Simulation summary

In$_{3}$NiCo$_{2}$ in C2/m by PBEsol -> DOS within ~0.2 eV of E$_{F}$ 0.662 states/eV per atom, Voigt–Reuss–Hill shear modulus 41.21 GPa, Hill-averaged Young's modulus 111.8 GPa, Poisson's ratio from the Hill-averaged bulk and shear moduli 0.356, polycrystalline P-wave velocity 4.410 km s⁻¹, shear sound speed (polycrystalline) 2.084 km s⁻¹
PbZrY in P4/nmm by HSE06 -> DOS within ~0.2 eV of E$_{F}$ 0.490 states/eV per atom
SiTe in Cmc21, -2% biaxial strain in the (010) plane by PET-OMAD-S+D3(BJ) (machine-learned potential) (remark: doubtful: it relaxed to a cell whose proportions differ from the given one's by over 8%) -> energy difference ΔE with respect to the unstrained lattice 4.640 meV/atom, mean in-plane stress σ$_{∥}$ (positive = tensile) -1.441 GPa
Si$_{2}$STe$_{2}$Se in Cm by r2SCAN+D3(BJ) -> average volume per atom 31 Å3/atom
Cu$_{3}$Ag$_{2}$ in C2/m by r2SCAN -> DOS within ~0.4 eV of E$_{F}$ 0.277 states/eV per atom, frequency of the highest optical mode at Γ in the computed cell 240.8 cm^-1
TaMo in C2/m by r2SCAN+SOC (remark: doubtful: it includes the strain energy of another functional's geometry) -> formation energy from the elements -0.2 eV/atom
Mg2GaBiO6 in R3, -1.5% biaxial strain in the (10-10) plane by SevenNet-l3i5 (machine-learned potential) -> energy difference ΔE with respect to the unstrained lattice 4.102 meV/atom, mean in-plane stress σ$_{∥}$ (positive = tensile) -3.878 GPa
SrBa$_{2}$As$_{2}$ in P$\bar{3}$m1, (0001) plane strained biaxially by +1.5% by LDA (remark: doubtful: the gap is so narrow that the bands may be crossed or inverted) -> calculated energy gap 0.1 eV
InGeSb in P6$_{3}$mc, in the InSnSb lattice by r2SCAN -> average nearest-neighbor distance 2.955 Å, Ge-site bond length averaged over the 6 nearest neighbours 3.014 Å
Nb3Au in Pm-3n by vdW-DF3-opt2 -> average volume per atom 18 Å3/atom [expt.: volume = 17.56 Å³/atom (diffraction)]
In$_{2}$YCsI$_{5}$Br in P1 by r2SCAN (remark: doubtful) -> m$_{e}$* 2.06 mₑ
Fe3Al in Fm-3m, +1.2% biaxial strain in the (111) plane by LDA -> net magnetic moment μ 1.5 Bohr magnetons per atom [expt.: unstrained Fe3Al (Fm-3m): saturation moment per atom = 1.3 μB]